r2SCAN meta-GGA predicts that CdBe₂S₂Se in Imm2, No. 44 (+0.8% uniaxial strain parallel to [100]) has an ε_s of 9.
vdW-DF-cx gives ordered GaAs₀.₈Sb₀.₂ in R3m, No. 160 (6 GPa) (remark: doubtful: the gap is so narrow that the bands may be crossed or inverted) a computed smallest valence-to-conduction band gap at the same k-point of 0.133 eV.
r2SCAN meta-GGA predicts that Ta₃Co₂Rh₃ in Cmmm, No. 65 has an E_form of -0.3 eV per atom.
In experiments on TiAu2 (I4/mmm), the volume is 16.74 Å³/atom (diffraction). HSE06 hybrid DFT predicts that TiAu₂ in I4/mmm, No. 139 has a volume of 17 Å^3/atom.
r2SCAN meta-GGA gives NiCo₂Sn₂ in P6̄m2, No. 187 (remark: not the ground state) a net spin moment of 0.5 μ_B/atom.
PET-OMat-S (machine-learned potential) gives MgSnPAs in Cc a Debye temperature from elastic constants of 287.9 K.
PBEsol+SOC predicts that Na₂MoBr₆ in R3̄, No. 148 (-4.5% strain along [112̄0], no Poisson relaxation) has a net spin moment of 0.2 μ_B/atom.
N12 predicts that Mg₂NbPd₃ in P4/mmm, No. 123 (remark: without LO-TO splitting) has a highest-frequency Γ mode without LO–TO splitting of 303 cm^-1.